Simulation summary

BaSrSnTiO6 in Pmmm, No. 47 / MACE-MPA-0 (machine-learned potential) (remark: without LO-TO splitting) / maximum zone-center phonon frequency (no LO-TO splitting) 705 1/cm
BaEuV2O6 in P4/mmm, No. 123 / PET-OMat-S (machine-learned potential) (remark: without LO-TO splitting) / maximum zone-center phonon frequency (no LO-TO splitting) 504 1/cm
Cs2FeAsI in Ima2 / PET-OMat-S (machine-learned potential) (remark: doubtful: it relaxed to a cell whose proportions differ from the given one's by over 8%; without LO-TO splitting) / maximum zone-center phonon frequency (no LO-TO splitting) 256 1/cm
AlGaCO in R3m, No. 160, under 20 GPa pressure / DFT (r2SCAN) (remark: without LO-TO splitting) / maximum zone-center phonon frequency (no LO-TO splitting) 798 1/cm
rhombohedral bismuth selenide in R-3m, No. 166, (0001)-plane biaxial strain: -0.8% / GFN1-xTB (tight binding) (remark: without LO-TO splitting) / maximum zone-center phonon frequency (no LO-TO splitting) 211 1/cm [experiment: unstrained Bi2Se3 (R-3m): highest zone-centre phonon 173 cm⁻¹ (Raman)]
anatase TiO2 in I41/amd, +1% biaxial strain in the (001) plane / DFT (r2SCAN) (remark: without LO-TO splitting) / maximum zone-center phonon frequency (no LO-TO splitting) 608 1/cm [experiment: unstrained TiO2 (anatase, I41/amd): highest zone-centre phonon 639 cm⁻¹ (powder, Raman)]
Mg8S3Se3Te2 in P3m1, No. 156 / PET-OMat-S (machine-learned potential) (remark: without LO-TO splitting) / maximum zone-center phonon frequency (no LO-TO splitting) 375 1/cm
anti-CdI2-type dititanium oxide / GFN1-xTB (tight binding) (remark: without LO-TO splitting) / maximum zone-center phonon frequency (no LO-TO splitting) 345 1/cm
Al4PAs2Sb in Pmm2, No. 25 / DFT (r2SCAN) (remark: without LO-TO splitting) / maximum zone-center phonon frequency (no LO-TO splitting) 419 1/cm
alpha-quartz SiO2 in P3121, -2% uniaxial strain along [0001] / DFT-PBEsol (remark: without LO-TO splitting) / maximum zone-center phonon frequency (no LO-TO splitting) 1136 1/cm [experiment: unstrained SiO2 (P3221): highest zone-centre phonon 1157 cm⁻¹ (1.5 K, infrared reflectivity fit)]
FeMnB2 in Amm2, No. 38 / SevenNet-0 (machine-learned potential) (remark: without LO-TO splitting) / maximum zone-center phonon frequency (no LO-TO splitting) 644 1/cm
WMoSe2Te2 in P3m1, No. 156, (0001)-plane biaxial strain: +0.75% / r2SCAN+rVV10 (remark: without LO-TO splitting) / maximum zone-center phonon frequency (no LO-TO splitting) 339 1/cm